First-principles data

tantalum phosphide (TaP) in I41md / r²SCAN+SOC / volume: 15.7 Å³ per atom
PtRu3La2 in R-3m / BEEF-vdW / formation energy: -0.44 eV per atom
ordered Ge0.75Si0.25 in P-4m2, uniaxial strain ε = -1.5% along [001] / PET-OMAD-S (machine-learned potential) / energy relative to the unstrained cell: 1.332 meV/atom / uniaxial stress, positive in tension: -1.242 GPa
MoPt2 in Immm, +0.8% biaxial strain in the (100) plane / r²SCAN+SOC / volume: 15.2 Å³ per atom [experiment: unstrained MoPt2 (Immm): volume = 14.77 Å³/atom (diffraction)]
GaIn3Se3S in R3m, applied [1-100]–[0001] shear of +1.5% / rVV10 (remark: without LO-TO splitting) / highest zone-center phonon frequency: 255 cm⁻¹
Ba3SrNb2O9 in P-3m1, +2.4% biaxial strain in the (0001) plane, other dimensions held / M08-SO / calculated band gap: 7.26 eV
InAl2Ag3Zr6 in Cmmm / PET-MAD-S 1.6 (machine-learned potential) / bulk modulus: 101 GPa
Al4As3Bi in P-43m / HSE06 hybrid DFT / volume: 25.0 Å³ per atom
AlIrOsTi in F-43m / r2SCAN meta-GGA / hole mass (harmonic mean over directions): 0.219 m_e
WPtAg in P4/nmm / HISS / volume: 15.9 Å³ per atom
HgGa4P4Se in R3m / r2SCAN meta-GGA / lowest optical phonon at the zone centre (negative if imaginary): 23.64 cm⁻¹
zirconium molybdate (ZrMo2O8) in C2/c, under uniaxial strain of +2% in the [100] direction, other dimensions fixed / DFT (PBEsol) (remark: without LO-TO splitting) / highest zone-center phonon frequency: 1000 cm⁻¹
TiTeSe2S2 in P-1 / rev-vdW-DF2 / density of states within about 0.4 eV of the Fermi level: 0.304 states/eV per atom
Si2CGe in P-4m2, at 5 GPa / DFT (PBEsol) / resistivity times mean free path, ρλ (in the basal plane): 16.21 10⁻¹⁶ Ω m² / resistivity times mean free path, ρλ (along c): 44.23 10⁻¹⁶ Ω m²
In4Au4Sc2YLa in C2/m / vdW-DF2 / formation energy: -0.56 eV per atom
ScLuSe2 in P4/mmm / HSE06 hybrid DFT / volume: 21.3 Å³ per atom
Ba2Zn2GeSn in P-6m2 / DFT (PBEsol) / density of states within about 0.2 eV of the Fermi level: 0.302 states/eV per atom / shear modulus (Hill average): 27.74 GPa / Young's modulus (Hill average): 68.44 GPa / elastic constant C11: 89.73 GPa / elastic constant C12: 27.35 GPa / elastic constant C13: 24.70 GPa
TiNa2K2Te4 in C222, (100) in-plane biaxial strain of +2% / HISS / calculated smallest direct gap: 2.618 eV / energy relative to the unstrained cell: 1.417 meV/atom / mean in-plane stress, positive in tension: 0.266 GPa
BaEu4Y in P4/mmm, on the lattice of BaEu4Ca / r2SCAN meta-GGA (remark: without LO-TO splitting) / highest zone-center phonon frequency: 93 cm⁻¹
ordered AlP0.5As0.5 in P-4m2, uniaxial strain ε = +2.4% along [001] / r²SCANh / calculated smallest direct gap: 2.350 eV
CuMnN in P4/nmm, under 12 GPa / DFT (PBEsol) / calculated band gap: 0.00 eV
YFe2S3 in P-3m1 / r2SCAN meta-GGA (remark: not the ground state) / volume: 18.5 Å³ per atom
AlInPSb in Pmm2 / vdW-DF-C09 / volume: 27.3 Å³ per atom
cadmium sulfide (CdS) in P3221 / PET-OMAD-S (machine-learned potential) (remark: doubtful: it includes the strain energy of another functional's geometry) / formation energy: -0.52 eV per atom [experiment: CdS (wurtzite, P63mc): formation enthalpy = -144.3 kJ/mol (298 K)]